Calculated properties

Task: estimate the the study of a defect (r²SCAN, against HSE06's band edges) result for Hᵢ in BaTm₂O₄ (P6̄).
Answer: defect's formation energy in mid-gap, under the growth that favours it 0.34 eV

Task: estimate the r²SCAN+rVV10 result for InGeAsO₆ (P321).
Answer: volume 10.2 Å³ per atom

Task: estimate the the study of a defect (r²SCAN, against HSE06's band edges, with one trapped carrier's self-interaction removed) result for B on Si's site in Ge3Si9N16 (P-6).
Answer: defect's formation energy in mid-gap, under the growth that favours it 1.33 eV

Task: estimate the HSE06+D3 result for PdMo₁₃S₂₆ (P3̄).
Answer: magnetic moment 0.00 μB per atom

Q: What does r²SCAN+rVV10 give for alpha-Rh₂O₃(0001) surface?
A: The surface energy is 1.89 J/m².

Task: estimate the HSE result for GdTiO3 (Pnma).
Answer: largest atomic moment 6.86 μB, magnetisation 1.19 T and lead of parallel spins over the best other order -15 meV per magnetic atom
As measured, it has a saturation moment per atom of 1.2 μB (single crystal, magnetometry).

Task: estimate the r²SCAN result for a single copper impurity atom in Ta₃C₂ (Fddd).
Answer: heat of solution of Cu 2.44 eV, heat of solution of Cu at saturation 2.44 eV, change of volume by one atom of Cu -1.1 Å³ and excess of the heat at saturation over that from the element 0.00 eV

Task: estimate the HSE result for Ti₄GeO₁₀ (I4₁/a).
Answer: calculated band gap 4.14 eV

Q: What does r²SCAN give for Y₄Ag₃F₁₈ (I4̄3m)?
A: The formation energy is -3.26 eV per atom.

Task: estimate the r²SCAN+U result for Ni₁₆MnSi₇O₃₂ (P4̄2m) (remark: the magnetic order is undecided).
Answer: largest atomic moment 2.81 μB, magnetisation 0.07 T and lead of parallel spins over the best other order -17 meV per magnetic atom

Task: estimate the r²SCAN result for MgZrAs2 (R-3m).
Answer: volume 20.8 Å³ per atom

Q: What does r²SCAN give for Ru2VGe (Fm-3m) (remark: the magnetic order is undecided)?
A: The largest atomic moment is 1.04 μB, the magnetisation is 0.22 T, the size of the spin polarisation at Fermi level is 98 % and the lead of parallel spins over the best other order is 4 meV per magnetic atom.